With GGA-PBEsol, we obtain for rock salt titanium monocarbide a density of states within about 0.2 eV of the Fermi level of 0.150 states/eV per atom, a mean Fermi velocity of 5.629 10⁵ m/s, a shear modulus (Hill average) of 191.1 GPa, a Young's modulus (Hill average) of 463.4 GPa, an elastic constant C11 of 558.9 GPa and an elastic constant C12 of 123.1 GPa. Experiment gives it a shear modulus of 178 GPa (ceramic, 96% dense, pulse-echo ultrasonic), a Young's modulus of 430 GPa (rocksalt), a C11 of 500 GPa and a C12 of 113 GPa (NaCl structure). Calculations on MgGeSn2O6 (space group R3) with MACE-MPA-0 (machine-learned potential) yield a bulk modulus of 126 GPa. Calculations on LaIr3 (space group R-3m) (-1.6% biaxial strain in the (0001) plane) with PET-MAD-S 1.6 (machine-learned potential) yield an energy relative to the unstrained cell of 7.917 meV/atom and a mean in-plane stress, positive in tension of -4.396 GPa. With PBE+D3, we obtain for Sn3Si (space group P3m1) (-2% biaxial strain in the (0001) plane) a calculated band gap of 0.00 eV.